Simulation summary

[DFT (PBEsol)] Cr1 Ge1 O6 Sr2 (space group P-3m1): density = 5.312 g cm⁻³, average nearest-neighbour interatomic distance = 2.071 angstrom, a-axis length = 5.445 angstrom, unit cell dimension c = 4.819 angstrom, ⟨dNN⟩ (Cr site, 6-fold coordination) = 1.911 angstrom
[EAM (force field)] Ta2 W1 (space group P-3m1): wavenumber of the lowest-lying optical phonon at the Brillouin zone centre (negative if imaginary) = 98.49 1/cm
[CHGNet 0.3.0+D3(BJ) (machine-learned potential)] O2 Te1 Y2 (space group I4/mmm), (001)-plane biaxial strain: +2%: strain energy per atom = 7.481 meV/atom, mean biaxial stress (tension positive) = 3.129 GPa
[DFT (PBEsol)] WMo (space group Cmmm), on the lattice of TaMo: N(E) within ~0.2 eV of EF = 0.544 states/eV per atom, average Fermi velocity = 7.266 10⁵ m/s
[DFT (PBE)] double perovskite Ba2FeMoO6 (space group Fm-3m), +1.5% uniaxial strain along [111]: N(E) within ~0.2 eV of EF = 0.189 states/eV per atom, spin polarisation near the Fermi level = -100 %, highest spin moment of any atom = 4.231 Bohr magnetons; vs experimental value: Ba2FeMoO6 (Fm-3m): ordered moment = 4.1 μB (for Fe, give or take 0.1, at 10 K, by neutron diffraction, on a powder)
[RPBE] InGaSTe (space group Pmn21), -3% uniaxial strain along [100] (remark: doubtful): effective mass of electrons = 0.30 m₀
[DFT (PBE)] Fe1 Mn1 Pt6 (space group Fm-3m): cell volume per atom = 15.0 A^3/atom
[DFT-LDA] YSc2AlN4 (space group Cm), +0.75% biaxial strain in the (100) plane (remark: doubtful: the gap is so narrow that the bands may be inverted): hole effective mass (harmonic mean over directions) = 0.456 m₀
[MACE-MPA-0+D3(BJ) (machine-learned potential)] ordered In4Ge0.5Si0.5O8 (space group P-1): cell volume per atom = 13.4 A^3/atom
[DFT (PBEsol)] chalcopyrite AgInS2 (space group I-42d), +3% biaxial strain in the (110) plane, other dimensions held: average nearest-neighbour interatomic distance = 2.525 angstrom, smallest first-neighbour distance of sulfur = 2.512 angstrom, maximum first-shell S–neighbour separation r_max = 2.575 angstrom
[DFT (PBEsol)] ordered Ge0.25Si0.75O2 (space group C2): hole effective mass (harmonic mean over directions) = 2.383 m₀
[PBE0] Cs2AgAlCl6 (space group Fm-3m): calculated minimum vertical band gap = 4.416 eV